Calculated properties

| Formula | Space group | Case | Method | Remark | Result | measured |
|---|---|---|---|---|---|---|
| Tl$_3$CO$_3$F | P6$_3$/m, no. 176 | - | SG4 | - | atomic volume 18.2 A^3/atom | Tl3CO3F (P21/m): volume = 18.27 Å³/atom (diffraction) |
| SrCuH$_3$ | Cmc2$_1$, no. 36 | under 5 GPa | hybrid DFT (HSE06) | - | theoretical bandgap 2.18 eV | - |
| ordered Zr$_{0.75}$Ti$_{0.25}$Se$_2$ | R$\bar{3}$m, no. 166 | - | rVV10 | - | lowest zone-centre optic mode frequency (negative when imaginary) -67.99 cm⁻¹ | - |
| TeSO$_6$ | R$\bar{3}$, no. 148 | keeping the TeSeO$_6$ lattice | DFT (r2SCAN) | - | lowest zone-centre optic mode frequency (negative when imaginary) 192.7 cm⁻¹ | - |
| MgHf$_4$InN$_2$ | P$\bar{6}$m2, no. 187 | - | hybrid DFT (HSE06) | - | theoretical bandgap 0.00 eV | - |
| KInO$_2$ | P$\bar{3}$m1, no. 164 | - | DFT-LDA | - | atomic volume 14.1 A^3/atom | - |
| Au$_2$AsPSe$_8$ | C2, no. 5 | - | vdW-DF2 | - | formation energy from the elements 0.03 eV per atom | - |
| CoPt3Si8 | Pm-3m | - | r2SCAN-L | - | atomic volume 15.2 A^3/atom | - |
| BaAu$_2$Sn$_2$ | P2$_1$/m, no. 11 | - | BEEF-vdW | doubtful | electronic DOS in a window of about ±0.2 eV centered on the Fermi energy 0.503 states/eV per atom | - |
| β-V$_2$O$_5$ | P2$_1$/m, no. 11 | - | HSE06+D3(BJ) | - | theoretical minimum direct band gap 3.344 eV | V2O5 (Pmmn): smallest direct gap = 2.3 eV (powder, diffuse reflectance) |
| Hg$_3$SSe$_2$ | P3m1, no. 156 | -2.4% [11$\bar{2}$0] uniaxial strain, lateral dimensions fixed | PBE0 | doubtful: the k-mesh, or the interpolation on it, may be too coarse | theoretical bandgap 0.48 eV | - |
| Nb$_6$WZn | I4/mmm, no. 139 | - | DFT (PBEsol) | - | electronic DOS in a window of about ±0.2 eV centered on the Fermi energy 1.066 states/eV per atom; shear modulus (VRH average) 48.42 GPa; modulus of elasticity (Hill average) 133.8 GPa; elastic constant C$_{11}$ 276.9 GPa; elastic constant C$_{12}$ 153.4 GPa; elastic constant C$_{13}$ 143.8 GPa | - |